Within BLYP, monoclinic NaSbS2 (space group C2/c) is found to have a volume of 27 Å³/atom. Experimentally, NaSbS2 (P-1) has a volume of 23.95 Å³/atom (diffraction).
Within PBE+D3, chalcopyrite-type Sb$_{2}$SnZn is found to have a volume of 31 Å³/atom.
Ba$_{3}$GeS$_{5}$ (space group Pnma) was studied in AM05, where its volume equals 27 Å³/atom. In experiments on Ba3GeS5 (Pnma), the volume is 27.49 Å³/atom (296 K, diffraction).
Rb(H2SeO3)(HSeO3) (space group P212121) was studied in revPBE, where its volume equals 17 Å³/atom. Measurements on it find a volume of 13.74 Å³/atom (diffraction).
Within optB86b-vdW, A15 GaMo$_{3}$ is found to have a volume of 15 Å³/atom. In experiments on it, the volume is 15.05 Å³/atom (35 K, diffraction).
Within AM05, B2 PdAl (space group Pm-3m) is found to have a volume of 14 Å³/atom.
Within PBE, monazite-type O$_{4}$SeSr is found to have a volume of 15 Å³/atom. Experimentally, it has a volume of 14.52 Å³/atom (diffraction).
B$_{3}$KO$_{9}$Zn$_{4}$ (space group P2/c) was studied in PBEsol, where its volume equals 13 Å³/atom. Measurements on it find a volume of 12.70 Å³/atom (diffraction).
Within r2SCAN, GeP$_{4}$Rb$_{4}$S$_{12}$ (space group C2/c) is found to have a volume of 29 Å³/atom. When GeP4Rb4S12 (C2/c) is measured, the volume is 27.35 Å³/atom (293 K, diffraction).
Within revPBE, K2AgIn3Se6 (space group C2/c) is found to have a volume of 33 Å³/atom. Experiment gives K2AgIn3Se6 (C2/c) a volume of 29.69 Å³/atom (293 K, diffraction).
Within BLYP, BaGa$_{2}$O$_{8}$Si$_{2}$ (space group C2/c) is found to have a volume of 16 Å³/atom. In experiments on it, the volume is 14.71 Å³/atom (diffraction).
Cu3Au-type HfRh$_{3}$ was studied in revTPSS, where its volume equals 15 Å³/atom. Experimentally, it has a volume of 14.96 Å³/atom (diffraction).